formula, space group, case, functional, result, observed
6H-SiC, -, initial structure: P63mc, PBE, lowest optical phonon at the zone centre (negative if imaginary) 140.9 cm⁻¹; mean electronic relative permittivity 7.113; long-wavelength refractive index (mean over directions) 2.667; birefringence (extraordinary less ordinary index) 0.045, "electronic permittivity = 6.7 (6H, 300 K), refractive index = 2.6 (6H, visible range), size of the birefringence = 0.043 (6-layer polytype, at 589 nm, Thibault's sodium-light value)"
monoclinic WVO5, Cc, -, SevenNet-l3i5 (machine-learned potential), lowest optical phonon at the zone centre (negative if imaginary) 87.80 cm⁻¹, -
monoclinic TiSiO4, P2, -, MACE-MPA-0+D3(BJ) (machine-learned potential), lowest optical phonon at the zone centre (negative if imaginary) -80.82 cm⁻¹, -
monoclinic Zn2Mg5O7, C2/m, "+4.5% uniaxial deformation along [010], cell otherwise fixed", r2SCAN, lowest optical phonon at the zone centre (negative if imaginary) 140.6 cm⁻¹; mean electronic relative permittivity 3.482; long-wavelength refractive index (mean over directions) 1.866, -
trigonal ordered AlAs0.5Sb0.5, P3m1, -, PBE+D3, lowest optical phonon at the zone centre (negative if imaginary) 56.77 cm⁻¹, -
rhombohedral InFe4Hf2As, R-3m, -, MACE-MPA-0 (machine-learned potential), lowest optical phonon at the zone centre (negative if imaginary) 78.03 cm⁻¹, -
trigonal ordered Hf0.5Ti0.5S2, P-3m1, biaxially strained by -1% in the (0001) plane, PET-OMat-S+D3(BJ) (machine-learned potential), lowest optical phonon at the zone centre (negative if imaginary) 35.40 cm⁻¹, -
GaAlSb2, P-4m2, -, PBE, lowest optical phonon at the zone centre (negative if imaginary) 59.82 cm⁻¹, -
trigonal Ga2O3, P3121, -, PBEsol, lowest optical phonon at the zone centre (negative if imaginary) 76.86 cm⁻¹; mean electronic relative permittivity 3.582; long-wavelength refractive index (mean over directions) 1.893, "Ga2O3 (β, C2/m): electronic permittivity = 3.57, refractive index = 1.95 (at 800 nm, approximate, anisotropy very small)"
monoclinic YIn2ScN4, C2/m, -, MACE-MPA-0 (machine-learned potential), lowest optical phonon at the zone centre (negative if imaginary) 95.68 cm⁻¹, -
delta-TiH2, -, 3 GPa, PBE, lowest optical phonon at the zone centre (negative if imaginary) 1140 cm⁻¹, -
orthorhombic IrSbSe, Pca21, -, PBEsol, lowest optical phonon at the zone centre (negative if imaginary) 99.44 cm⁻¹, -
trigonal CdPb2Se3, P-3m1, -, MACE-MPA-0 (machine-learned potential), lowest optical phonon at the zone centre (negative if imaginary) 41.75 cm⁻¹, -
LuTaO4, I41/amd, -, PBEsol, lowest optical phonon at the zone centre (negative if imaginary) 61.29 cm⁻¹; mean electronic relative permittivity 3.991; long-wavelength refractive index (mean over directions) 1.998; birefringence (extraordinary less ordinary index) 0.134, "LuTaO4 (M'-type fergusonite, P2/a, P2/c): electronic permittivity = 4.18 (ceramic, 300 K, infrared reflectivity fit)"
tetragonal SiAl7, P4/mmm, -, BLYP, lowest optical phonon at the zone centre (negative if imaginary) -64.89 cm⁻¹, -
rhombohedral ordered Ga0.5Al0.5N, R3m, -, SevenNet-0 (machine-learned potential), lowest optical phonon at the zone centre (negative if imaginary) 177.6 cm⁻¹, -
beta1-ZnPd, -, -2% strain applied along the [100] axis, PBEsol, lowest optical phonon at the zone centre (negative if imaginary) 176.8 cm⁻¹, -
trigonal In6PAs5, P3m1, -, PBEsol, lowest optical phonon at the zone centre (negative if imaginary) 27.62 cm⁻¹, -
tetragonal InNaCs2I6, P4/mmm, -, PET-OMAD-S (machine-learned potential), lowest optical phonon at the zone centre (negative if imaginary) -53.73 cm⁻¹, -
rhombohedral ordered Sc0.5In0.5N, R-3m, -, PET-MAD-S 1.6+D3(BJ) (machine-learned potential), lowest optical phonon at the zone centre (negative if imaginary) 160.4 cm⁻¹, -
trigonal MgSr2BaGe2O8, P-3m1, -, SevenNet-0+D3(BJ) (machine-learned potential), lowest optical phonon at the zone centre (negative if imaginary) -92.99 cm⁻¹, -
cubic NbBiBa2O6, Fm-3m, -, PBE, lowest optical phonon at the zone centre (negative if imaginary) -125.3 cm⁻¹, -
hexagonal WGe, P-6m2, -, PET-OMat-S (machine-learned potential), lowest optical phonon at the zone centre (negative if imaginary) 182.5 cm⁻¹, -
SrAl2HfO6, P4/mmm, -, PBE, lowest optical phonon at the zone centre (negative if imaginary) -217.2 cm⁻¹; mean electronic relative permittivity 4.892; long-wavelength refractive index (mean over directions) 2.212; birefringence (extraordinary less ordinary index) -0.179, -